{"formula": "Ruddlesden–Popper Ba3Zr2O7", "xc": "DD-r²SCANH with spin-orbit coupling", "calculated E_g [eV]": 5.68}
{"formula": "DyBi2O4Br", "sg": "P4/mmm", "xc": "HSE06", "remark": "4f levels left out", "calculated E_g [eV]": 2.24}
{"formula": "NaSCN", "sg": "Pnma", "xc": "HSEsol", "calculated E_g [eV]": 5.33}
{"formula": "Y2Mo4O15", "sg": "P21/c", "xc": "DD-r²SCANH with spin-orbit coupling", "calculated E_g [eV]": 6.21, "experimental value": "band gap 3.5 eV (monoclinic, powder, UV-vis diffuse reflectance)"}
{"formula": "CuGa3As2Te2", "sg": "C2", "xc": "HSE06", "calculated E_g [eV]": 0.99}
{"formula": "stannite CuZn2GaS4", "xc": "HSE06", "calculated E_g [eV]": 2.64}
{"formula": "FeCo7", "sg": "Fm-3m", "xc": "r2SCAN", "calculated E_g [eV]": 0.00}
{"formula": "Cd2P2O7", "sg": "P-1", "xc": "DD-r²SCANH with spin-orbit coupling", "calculated E_g [eV]": 6.65}
{"formula": "MgAl2GeN4", "sg": "I-42m", "xc": "G0W0 with spin-orbit coupling", "calculated E_g [eV]": 5.37}
{"formula": "K2NiF4-type Ba2ZrS4", "xc": "an optimally tuned hybrid with spin-orbit coupling", "calculated E_g [eV]": 1.81}
{"formula": "ordered InSb0.75P0.25", "sg": "Pmm2", "xc": "HSE06", "calculated E_g [eV]": 0.27}
{"formula": "LiSnF3", "sg": "P21/c", "xc": "HSE06", "calculated E_g [eV]": 3.97}
{"formula": "Tb5GeTe4", "sg": "C2/m", "xc": "r²SCAN+rVV10", "remark": "4f levels left out", "calculated E_g [eV]": 0.00}
{"formula": "AlZr3N2", "sg": "P63/mmc", "xc": "r2SCAN", "calculated E_g [eV]": 0.00}
{"formula": "Lu6Te2S", "sg": "P21/c", "xc": "r2SCAN", "calculated E_g [eV]": 0.00}
{"formula": "chalcopyrite ZnSiAs2", "xc": "HSE06+D3", "calculated E_g [eV]": 1.70, "experimental value": "band gap 1.74 eV (chalcopyrite, 300 K)"}
{"formula": "LuZr2N3", "sg": "P-3m1", "xc": "r2SCAN", "calculated E_g [eV]": 0.00}
{"formula": "Sn3W(PO4)6", "sg": "R3", "xc": "r²SCAN+rVV10", "calculated E_g [eV]": 3.13}
{"formula": "PdTeBrCl", "sg": "P-1", "xc": "HSE06", "calculated E_g [eV]": 1.18}
{"formula": "AgTe5", "sg": "P-1", "xc": "HSE06", "calculated E_g [eV]": 0.00}
{"formula": "HfF4", "sg": "C2/c", "xc": "HSE06", "calculated E_g [eV]": 7.79}
{"formula": "LuGaO3", "sg": "P63cm", "xc": "HSE06", "calculated E_g [eV]": 4.58}
{"formula": "KTbS2", "sg": "R-3m", "xc": "HSE06", "remark": "4f levels left out", "calculated E_g [eV]": 3.23}
{"formula": "SrSn3Te4", "sg": "R-3m", "xc": "HSE06", "calculated E_g [eV]": 0.77}
{"formula": "ZrMoAl", "sg": "Amm2", "xc": "r2SCAN", "calculated E_g [eV]": 0.00}
{"formula": "La3AlO6", "sg": "Cmc21", "xc": "r²SCANh", "calculated E_g [eV]": 5.61}
{"formula": "antiperovskite K3AuO", "case": "start: r²SCAN", "xc": "GW (G0W0 from r²SCAN)", "calculated E_g [eV]": 1.57}
{"formula": "Si2Te", "sg": "Cmcm", "xc": "HSE06+D3", "calculated E_g [eV]": 0.00}
{"formula": "K2NaInAs2", "sg": "Ibam", "xc": "HSE06", "calculated E_g [eV]": 1.32}
{"formula": "RbW2O6", "sg": "R3m", "xc": "HSE06", "calculated E_g [eV]": 0.40}
{"formula": "ZnSnAsP", "sg": "I212121", "xc": "G0W0 with spin-orbit coupling", "calculated E_g [eV]": 1.15}
{"formula": "Bi2O2Se", "sg": "I4/mmm", "xc": "DD-r²SCANH with spin-orbit coupling", "calculated E_g [eV]": 1.00}